DFT results

crystal, symmetry, system, experiment, functional, volume [Å³/atom]
monoclinic BaSbS2F, P21/c, -, -, rVV10, 25.8
tetragonal Ta5AgIn4, P4/mmm, -, -, DFT-PBEsol, 18.5
tetragonal ScRuZn5, P4/mmm, -, -, DFT-HSE06, 17.1
monoclinic iron diselenide, C2/m, -, FeSe2 (Pnnm): volume = 16.58 Å³/atom (diffraction), GAM, 17.9
double perovskite Ba2MgMoO6, -, -, -, DFT-HSE06, 13.2
ilmenite-type ZnSnO3, R-3, -, -, DFT-r2SCAN, 11.5
orthorhombic SrCu2O3, Pmmn, ε_biax = -0.8% in the (010) plane, -, DFT (LDA), 12.5
hexagonal FeN3O3Br, P63mc, under an applied pressure of 1 GPa, -, rVV10, 16.3
monoclinic Pb2SnHgS4, P2/m, -, -, MACE-MPA-0 (machine-learned potential), 25.1
orthorhombic RuPN, Pmn21, Pm ordering, -, DFT-r2SCAN, 11.5
monoclinic MgSb4, P21/c, -, -, PET-MAD-S 1.6 (machine-learned potential), 31.5
cubic TiCo5, F-43m, -, -, PET-OMat-S (machine-learned potential), 12.0
orthorhombic Sc2Co2Al, Immm, -, -, DFT-r2SCAN, 15.7
tetragonal Sc5Ag4Sn, P4/mmm, -, -, OFR2, 20.0
trigonal Ti2VS2Se4, P3m1, -, -, rev-vdW-DF2, 20.7
Fe3Sn2, R-3m, at 6 GPa, -, DFT-PBEsol, 14.7
monoclinic PtCoNi2B4, Pm, -, -, DFT-PBEsol, 8.5
trigonal ScTlS2O8, P-3m1, -, -, DFT-PBEsol, 15.7
monoclinic Ga2Al3BAs6, Cm, ε_biax = +1.2% in the (010) plane, -, DFT-r2SCAN, 21.6
rhombohedral Ca4P2BrI, R-3m, -, -, DFT-r2SCAN, 28.5
TaW4Cr4, I4/mmm, at 6 GPa, -, DFT-HSE06, 13.8
NiPdAuZn3, I4/mmm, -, -, PET-OMAD-S (machine-learned potential), 13.4
orthorhombic hafnium(IV) selenide, Pca21, -, -, DFT-HSE06, 22.6
orthorhombic La3Rh4Ga4, Immm, -, -, DFT-PBEsol, 20.3